First-principles data

rVV10 predicts that C₆F₆ (space group P2₁/c) has a volume of 11.7 Å³/atom. In experiments on C6F6 (I41/a), the volume is 12.62 Å³/atom (125 K, diffraction).

PBEsol predicts that ZrTiPd2Cu2Al2 (space group P-4m2) (+1.5% uniaxial strain along [001]) has a volume of 14.9 Å³/atom.

r²SCAN+D3(BJ)-ATM predicts that C18H12N2S2 (space group P-1) (at 2 GPa) has a volume of 9.4 Å³/atom.

PET-MAD-S 1.6 (machine-learned potential) gives Se (space group Pm-3m) a volume of 22.3 Å³/atom. Experiment gives Se (P21/c) a volume of 29.81 Å³/atom (299 K, diffraction).

r2SCAN gives AgFe₂SbTe₄ (space group I4̄2m) (remark: not the ground state; doubtful: two programs disagree under PBEsol) a volume of 31.3 Å³/atom.

r2SCAN gives Zr₃NbTi₂Ge₄ (space group Amm2) (-0.8% biaxial strain in the (100) plane) a volume of 17.7 Å³/atom.

SevenNet-0 (machine-learned potential) gives IrNi12Ga3 (space group P4/mmm) a volume of 11.5 Å³/atom.

PBEsol gives Mg₄Pt₂GaSn (space group P6̄m2) (+0.5% uniaxial strain along [1-100]) a volume of 18.5 Å³/atom.

rev-vdW-DF2 gives Sn₃Zr₂SSe₉ (space group P3m1) a volume of 25.5 Å³/atom.

PET-OMAD-S (machine-learned potential) gives Mg₂Sc₂Pt₃ (space group R3̄m) (-3% biaxial strain in the (0001) plane) a volume of 17.7 Å³/atom.

PET-OMAD-S (machine-learned potential) predicts that Ga₇N₃As₃Sb (space group Imm2) has a volume of 17.8 Å³/atom.

PET-MAD-S 1.6 (machine-learned potential) gives Rb2LiCdF6 (space group Fm-3m) (-0.5% biaxial strain in the (001) plane) a volume of 14.7 Å³/atom.

SCAN gives rock-salt CdTe (space group Fm-3m) (-0.75% biaxial strain in the (110) plane) a volume of 27.7 Å³/atom. Experimentally, unstrained CdTe (F-43m) has a volume of 34.01 Å³/atom (diffraction).

r2SCAN gives Zr2IrGa3 (space group R-3m) a volume of 16.7 Å³/atom.

r²SCAN+D3(BJ) predicts that C6H2B2Cl2O4 (space group P-1) (at 2 GPa) has a volume of 11.3 Å³/atom. As measured, C6H2B2Cl2O4 (P-1) at ambient pressure has a volume of 13.04 Å³/atom (100 K, diffraction).

SCAN gives fluorite-type AuIn₂ (+3% biaxial strain in the (110) plane) a volume of 23.3 Å³/atom. When unstrained AuIn2 (Fm-3m) is measured, the volume is 22.91 Å³/atom (diffraction).